r2SCAN+D3(BJ) predicts that zinc-blende gallium monoarsenide [F-43m] (+1.5% biaxial strain parallel to (110)) (remark: without LO-TO splitting) has a highest zone-center phonon of 271 cm⁻¹. Experiment gives unstrained GaAs (F-43m) a highest zone-centre phonon of 269.1 cm⁻¹ (polycrystal, 295 K, micro-Raman).
DFT-PBEsol predicts that wurtzite aluminium nitride [P6₃mc] (-0.75% biaxial strain parallel to (0001)) (remark: without LO-TO splitting) has a highest zone-center phonon of 719 cm⁻¹. As measured, AlN (F-43m) has a highest zone-centre phonon of 646 cm⁻¹ (film, infrared spectroscopic ellipsometry).
rev-vdW-DF2 gives PbSiAs2 [R3m] (at 1.5 GPa) a calculated band gap of 0.00 eV.
DFT-PBE predicts that ordered Zr₀.₅Hf₀.₅O₂ [Pmc2₁] has a volume of 12.0 Å³ per atom.